Simulation summary

We ran GGA-PBE on Co1 Pt1 Si4(11-20) (space group R-3m, rhombohedral) (5.9 Å thin film) and found that its mean distance to the nearest neighbour is 2.312 Å, its distance between the film's outermost nuclei is 4.015 Å and its shortest distance between two atoms is 2.269 Å.
In the lab, bulk Cd1 Cl2 (R-3m) shows a band gap of 6.4 eV (single crystal, near-normal-incidence reflectance). When a nanosheet of Cd1 Cl2 (space group R-3m, rhombohedral) (5 monolayers) is calculated with HSE06@PBE, the theoretical band gap is 4.92 eV.
When KFe2As2 (I4/mmm) is measured, a = 3.842 Å. When KFe2As2 (space group I4/mmm) is calculated with GGA-PBEsol, the lattice constant a is 3.688 Å and the lattice constant c is 13.88 Å.
When Ge3 Si1 (space group P3m1, trigonal) is calculated with PET-OMAD-S (machine-learned potential), the volume is 22.0 Å³ per atom.
We ran GGA-PBEsol on Al5 Ga1(100) (space group C2/m, monoclinic) (18.1 Å thin film) and found that its surface energy is 1.08 J/m².
We ran Stillinger-Weber (force field) on Hg1 S6 Zn5 (space group Pm, monoclinic) and found that its elastic Debye temperature is 282.9 K.
Experimentally, TiN (Fm-3m) has a formation enthalpy of -334 kJ/mol. We ran WC on rock-salt TiN (space group Fm-3m) (remark: doubtful: it includes the strain energy of another functional's geometry) and found that its energy of formation is -1.94 eV per atom.
When the point defect Zn_Ag in Ag (1 of 27 replaced) is calculated with SevenNet-0 (machine-learned potential), the substitution energy is -0.11 eV.